We ran r2SCAN+D3(BJ) on monoclinic C₈H₈BrNO₂ (P2₁, #4) (P = 4 GPa) and found that its theoretical minimum vertical band gap is 2.701 eV. We ran r2SCAN on monoclinic intermetallic Fe₂Pt₃Ni₇ (C2/m, #12) and found that its compression modulus is 218 GPa. We ran r2SCAN on LaNi7O12 (Im-3) and found that its mean atomic volume is 9.4 A^3/atom. We ran r2SCAN on Ni3Au (P63/mmc) and found that its magnetic moment is 0.51 μB per atom. In experiments on Ni0.75Au0.25 (alloy, Fm-3m), the saturation moment per atom is 0.32 μB (quenched solid solution, from saturation magnetisation extrapolated to 0 K). When monoclinic TlH₂N (P2₁/m, #11) (ε_biax = +1% in the (001) plane) is calculated with r2SCAN+rVV10 (remark: doubtful: a label or description may not fit the structure that was computed), the effective mass of electrons is 0.34 mₑ. When ZrSeTe (P3m1) is calculated with rev-vdW-DF2, the density of states N(E) averaged over approximately E_F ± 0.4 eV is 0.260 states/eV per atom and the energy difference ΔE with respect to the P21/m ordered configuration is -9.111 meV per atom. When cubic double perovskite Sr₂AlTaO₆ (ε_biax = +0.5% in the (110) plane) is calculated with vdW-DF3-opt2, the effective mass of electrons is 0.84 mₑ. When Co2AlSn2 (P-3m1) (-1% biaxial strain in the (10-10) plane) is calculated with PBEsol, the mean atomic volume is 15.5 A^3/atom. When trigonal intermetallic IrAgCu₂Al₄ (P3m1, #156) (uniaxially strained by -0.8% along [0001]) is calculated with optB88-vdW, the density of states N(E) averaged over approximately E_F ± 0.2 eV is 0.230 states/eV per atom. When cubic potassium barium phosphide (KBaP) (F-43m, #216) is calculated with LDA (remark: doubtful), the orientationally averaged effective hole mass (harmonic average) is 1.114 mₑ. When monoclinic intermetallic Ru₆CuRhAl₁₆ (C2/m, #12) (ε_biax = +3% in the (001) plane) is calculated with r2SCAN, the mean atomic volume is 14.2 A^3/atom. We ran LDA on wolframite InTaO4 (P2/c) (+2.25% shear strain between [100] and [010]) and found that its theoretical minimum vertical band gap is 3.752 eV. We ran MACE-MPA-0+D3(BJ) (machine-learned potential) on orthorhombic NOCl (Pnma, #62) (P = 2 GPa) and found that its mean atomic volume is 17.4 A^3/atom. When PbHfS3 (Pm-3m) is calculated with LDA (VWN), the effective mass of electrons is 0.22 mₑ. When triclinic GaB₄As₃PSb (P1, #1) (P = 12 GPa) is calculated with HSE06, the cell length a is 4.878 angstrom, the cell length b is 5.918 angstrom, the c-axis lattice parameter is 5.932 angstrom, the theoretical density is 5.706 g/cm^3, the mean nearest-neighbour distance is 2.027 angstrom and the d_min(B–first shell) is 1.926 angstrom. We ran HSE06 on monoclinic calcium lutetium titanium phosphide (CaLu₂TiP₄) (P2/m, #10) (remark: doubtful: it includes the strain energy of another functional's geometry) and found that its formation energy from the elements is -1.36 eV atom⁻¹. When tetragonal intermetallic Ru₂CuAl (P4/mmm, #123) is calculated with PBEsol+SOC, the density of states N(E) averaged over approximately E_F ± 0.2 eV is 0.850 states/eV per atom. When rhombohedral manganese zirconium oxide (MnZrO₃) (R3c, #161) (ε_biax = -0.75% in the (0001) plane) is calculated with r2SCAN, the magnetic moment is 0.00 μB per atom. When monoclinic intermetallic RuAgCu₂ (P2/m, #10) is calculated with MACE-MPA-0 (machine-learned potential), the mean atomic volume is 14.1 A^3/atom. When triclinic CH₃N₃O₂Se (P-1, #2) is calculated with r2SCAN+D3(BJ)-ATM, the lowest ω_opt(Γ) (< 0 if imaginary) is 48.46 1/cm, the direction-averaged optical dielectric constant is 2.692 and the polarization-averaged long-wavelength refractive index is 1.641. When monoclinic magnesium hafnium oxide (Mg₂HfO₄) (C2/m, #12) is calculated with r2SCAN, the theoretical VBM–CBM gap is 4.49 eV. We ran r2SCAN on orthorhombic Hg₃TeSe₂ (Cmc2₁, #36) and found that its maximum first-shell Se–neighbour separation r_max is 2.695 angstrom. We ran r2SCAN on monoclinic magnesium cadmium zinc sulfide (Mg₂Cd₃ZnS₆) (P2/m, #10) (uniaxially strained by -3% along [001]) and found that its elastic strain energy is 5.717 meV per atom and its uniaxial normal stress (compression negative) is -2.711 GPa. When triclinic lithium yttrium iodide (LiYI₄) (P-1, #2) is calculated with HSE06+D3, the theoretical VBM–CBM gap is 3.50 eV. We ran PBEsol on tetragonal iron iridium silicide (Fe₅IrSi₂) (P-4m2, #115) and found that its theoretical density is 9.742 g/cm^3, its mean nearest-neighbour distance is 2.413 angstrom, its cell length a is 3.989 angstrom, its c-axis lattice parameter is 5.653 angstrom and its mean bond length between the Ir site and its 8 nearest neighbours is 2.489 angstrom. When rhombohedral gallium sulfide (GaS) (R-3m, #166) (P = 2 GPa) is calculated with LDA, the theoretical minimum vertical band gap is 1.398 eV. In the lab, GaS (3-layer polytype, R-3m) shows a band gap of 2.55 eV (film, room-temperature photoluminescence). When monoclinic intermetallic Co₂Pt₂Ni₃ (C2/m, #12) (uniaxially strained by +1.6% along [010]) is calculated with r2SCAN, the theoretical VBM–CBM gap is 0.00 eV. We ran PET-OMat-S (machine-learned potential) on trigonal Ga₂AlN₂P (P3m1, #156) and found that its compression modulus is 123 GPa. We ran PBEsol+D3(BJ) on monoclinic Ag₂ZnSiS₂Se₂ (C2, #5) and found that its theoretical minimum vertical band gap is 0.824 eV. When monoclinic ordered Ge₁.₅Si₁.₅N₄ (C2, #5) is calculated with PET-MAD-S 1.6+D3(BJ) (machine-learned potential), the compression modulus is 246 GPa. We ran r2SCAN on La2RhIn8 (P4/mmm) and found that its cell length a is 4.725 angstrom, its c-axis lattice parameter is 12.44 angstrom, its theoretical density is 7.765 g/cm^3, its mean nearest-neighbour distance is 3.081 angstrom, its d_min(Rh–first shell) is 2.779 angstrom and its maximum first-shell Rh–neighbour separation r_max is 2.779 angstrom. In the lab, it shows a = 4.698, c = 12.344 Å (293 K, diffraction). When Ca2CoNi3P4 (P-4m2) is calculated with PET-OMat-S (machine-learned potential), the formation energy from the elements is -0.81 eV atom⁻¹.